DFT results

r2SCAN predicts that L12 Fe3Pt in Pm-3m has a site magnetic moment (max.) of 3.12 μB, a J_s of 2.08 T, an absolute DOS spin polarization at E_F of 77 % and an energy of the lowest non-ferromagnetic order relative to the ferromagnetic state of 118 meV per magnetic atom. Experimentally, it has an ordered moment of 2.7 μB (for Fe) and a saturation moment per atom of 2.2 μB (Cu3Au (L1_2) type, ordered, extrapolated to 0 K, magnetization).
r2SCAN predicts that Sc₆V₂₆C₂₇ in No. 221 (remark: the magnetic order is undecided) has a site magnetic moment (max.) of 0.19 μB, a J_s of 0.02 T, an absolute DOS spin polarization at E_F of 2 % and an energy of the lowest non-ferromagnetic order relative to the ferromagnetic state of -1 meV per magnetic atom.
r2SCAN gives MnNi in No. 62 a site magnetic moment (max.) of 3.58 μB, a J_s of 0.00 T, an absolute DOS spin polarization at E_F of 0.00 % and an energy of the lowest non-ferromagnetic order relative to the ferromagnetic state of -174 meV per magnetic atom.
r2SCAN predicts that CaTi₄O₆ in No. 63 has a site magnetic moment (max.) of 0.40 μB, a J_s of 0.00 T, an absolute DOS spin polarization at E_F of 0.00 % and an energy of the lowest non-ferromagnetic order relative to the ferromagnetic state of -11 meV per magnetic atom.